First-principles data

RbPt2CdIn (space group I-4m2, tetragonal) by r²SCAN → shear modulus 23 GPa, E 61 GPa
TaBeP (space group Pnma, orthorhombic) by r²SCAN → shear modulus 108.4 GPa, E 274 GPa
MnRuAs (space group P-62m, hexagonal) by r²SCAN → shear modulus 74 GPa, E 195 GPa
cinnabar-type mercury selenide by r2SCAN+rVV10 → shear modulus 14 GPa, E 36 GPa; vs observed: HgSe (F-43m): shear modulus 14.8 GPa (isotropic average of measured elastic constants)
HfF4 (hafnium tetrafluoride) (space group I4/mmm, tetragonal) by r2SCAN+rVV10 → shear modulus 46 GPa, E 114 GPa
Ca2NpF8 (space group I4/mmm, tetragonal) by r²SCAN → shear modulus 27 GPa, E 71 GPa
LuSc2Pt4In (space group R-3m, rhombohedral) by r²SCAN → shear modulus 28 GPa, E 79 GPa
WReB4 (space group Pmma, orthorhombic) by r²SCAN → shear modulus 276.1 GPa, E 651 GPa
ScCu2Al (space group Fm-3m, cubic) by r²SCAN → shear modulus 57 GPa, E 147 GPa
Ni3Ru2Os2O12 (space group C2/m, monoclinic) by GGA-PBE → shear modulus 91 GPa, E 242 GPa
RuPtBe2 (space group Fm-3m, cubic) by r²SCAN → shear modulus 115 GPa, E 298 GPa
GdScCl6 (space group R-3) by r²SCAN → shear modulus 16.3 GPa, E 39 GPa
Rb2Sn2O3 (space group R-3m, rhombohedral) by r²SCAN → shear modulus 23 GPa, E 54 GPa
V5Be2B4 (space group Immm) by r²SCAN → shear modulus 148 GPa, E 360 GPa
YOI (yttrium oxyiodide) (space group P4/nmm, tetragonal) by r²SCAN → shear modulus 19 GPa, E 47 GPa
half-Heusler lithium magnesium nitride, NM calculation by r²SCAN → shear modulus 92 GPa, E 214 GPa
NiCoF6 (space group R-3) by r²SCAN → shear modulus 47 GPa, E 108 GPa
Ba3Si2As4 (space group C2/c, monoclinic) by r2SCAN+rVV10 → shear modulus 26 GPa, E 64 GPa
Ba2TaO3(BO3) (space group P-1) by r²SCAN → shear modulus 40 GPa, E 104 GPa
WB2 (tungsten diboride) (space group Pmmn, orthorhombic) by GGA-PBE → shear modulus 239.6 GPa, E 571 GPa
MgPdSi (space group P-62m, hexagonal) by r²SCAN → shear modulus 41 GPa, E 110 GPa
NaH (sodium hydride) (space group F-43m, cubic) by GGA-PBE → shear modulus 7 GPa, E 19 GPa
Cs2AgLuCl6 (space group Fm-3m, cubic) by r²SCAN → shear modulus 11 GPa, E 29 GPa
MoNiP (space group Pnma, orthorhombic) by r²SCAN → shear modulus 77 GPa, E 209 GPa
RbCuWS4 (space group I-4, tetragonal) by r2SCAN+rVV10 → shear modulus 13.7 GPa, E 34.5 GPa
TiVN2 (space group R-3m) by r²SCAN → shear modulus 194 GPa, E 469 GPa
NiAl2GeO6 (space group R3, rhombohedral) by r2SCAN+U → shear modulus 134 GPa, E 339 GPa
AuInO2 (space group R-3m) by r2SCAN+rVV10 → shear modulus 35 GPa, E 97 GPa
beta1-trinickel silicide by r²SCAN → shear modulus 117 GPa, E 303 GPa; vs observed: Young's modulus 139.3 GPa
TiPO3F3 (space group P-1, triclinic), NM calculation by r2SCAN+rVV10 → shear modulus 19.1 GPa, E 48.8 GPa
Pr5Pt3Au (space group P6_3/mcm, hexagonal) by r²SCAN → shear modulus 9 GPa, E 26 GPa
Ag2PbTe2 (space group P-3m1, trigonal) by r2SCAN+rVV10 → shear modulus 12.6 GPa, E 35.1 GPa